First-principles data

With HSE06, we obtain for ZnNiGe2O6 (R3) a calculated band-gap energy of 4.5 eV.
Calculations on Er2CoGa3 (P63/mmc) with r2SCAN (remark: 4f levels left out) yield a calculated band-gap energy of 0.0 eV.
Calculations on RbPt2S3 (R-3m) with DD-r²SCANH with spin-orbit coupling yield a calculated band-gap energy of 2.3 eV.
With r2SCAN, we obtain for MgIr2P2 (P3221) a calculated band-gap energy of 0.2 eV.
Calculations on Tl2CdCl8 (C2/m) with HSE06 yield a calculated band-gap energy of 3.0 eV.
With HSE06, we obtain for Cu12PdO4(PO4)3 (Cm) a calculated band-gap energy of 0.0 eV.
With HSE06, we obtain for HgCd3O4 (Pm-3m) a calculated band-gap energy of 0.0 eV.
Calculations on Ba2MgSeO6 (Fm-3m) with HSE06 yield a calculated band-gap energy of 2.7 eV.
With HSE06, we obtain for Cu3SI (Pnma) a calculated band-gap energy of 1.7 eV.
Calculations on LuCuS2 (P3m1) with DD-r²SCANH with spin-orbit coupling yield a calculated band-gap energy of 2.6 eV.
Calculations on Ba4VN4 (P-1) with HSE06 yield a calculated band-gap energy of 0.4 eV.
With r2SCAN, we obtain for PuFeAl4 (Pmma) a calculated band-gap energy of 0.0 eV.
Calculations on Ag24S8BrF7 (R3) with HSE06 yield a calculated band-gap energy of 1.5 eV.
With evGW0, we obtain for Ba2GeSb2 (P21/c) a calculated band-gap energy of 0.9 eV.
Calculations on TlNdSe2 (R-3m) with HSE06 (remark: 4f levels left out) yield a calculated band-gap energy of 1.8 eV.
Calculations on Mn5Co6Ge (P-3m1) with r2SCAN yield a calculated band-gap energy of 0.0 eV.
When CsYZnSe3 (Cmcm) is measured, the optical gap is 2.29 eV (orthorhombic, (001) face). With HSE06, we obtain for CsYZnSe3 (Cmcm) a calculated band-gap energy of 3.0 eV.
With evGW0, we obtain for selenium tetrafluoride (SeF4) (P212121) a calculated band-gap energy of 8.7 eV.
Calculations on GeSeS (P21/c) with DD-r²SCANH with spin-orbit coupling yield a calculated band-gap energy of 3.2 eV.
With r²SCANh, we obtain for CdSn7Nb8O28 (C2) a calculated band-gap energy of 2.8 eV.
Calculations on Cu2MoO4 (C2/c) (spin polarisation off) with r²SCANh yield a calculated band-gap energy of 2.3 eV.
With HSE06, we obtain for ScNbNi2Sn2 (I-42d) a calculated band-gap energy of 0.8 eV.
When B2O3 (P3121) is measured, the band gap is 9.0 eV (α, hexagonal). Calculations on alpha-boron trioxide (P3121) with DD-RSH-CAM yield a calculated band-gap energy of 11.4 eV.
Calculations on Ti2WO6 (P21/c) with r2SCAN yield a calculated band-gap energy of 0.0 eV.
Experimentally, HfO2 (phase not stated) has a band gap of 5.8 eV. With evGW0, we obtain for cotunnite hafnia a calculated band-gap energy of 5.5 eV.
With HSE06, we obtain for Ac2OsO6 (P21/c) a calculated band-gap energy of 1.4 eV.
With GW (G₀W₀@r²SCAN), we obtain for (NF4)(BF4) (Pbcm) a calculated band-gap energy of 10.8 eV.
Calculations on Sc3InS (Pnma) with r²SCAN+rVV10 yield a calculated band-gap energy of 0.0 eV.
Calculations on Sc16HfCo24Ir7 (C2/m) with r2SCAN yield a calculated band-gap energy of 0.0 eV.
Measurements on Na3BiO4 (P2/c) find a band gap of 2.61 eV (monoclinic, powder). Calculations on Na3BiO4 (P2/c) with an optimally tuned hybrid with spin-orbit coupling yield a calculated band-gap energy of 3.4 eV.
With HSE06, we obtain for yttrium nitrate (Y(NO3)3) (P21/c) a calculated band-gap energy of 5.4 eV.
In the lab, BaTa2O6 (orthorhombic) shows a band gap of 4.1 eV. Calculations on barium metatantalate (BaTa2O6) (Pmc21) with HSE06 yield a calculated band-gap energy of 4.2 eV.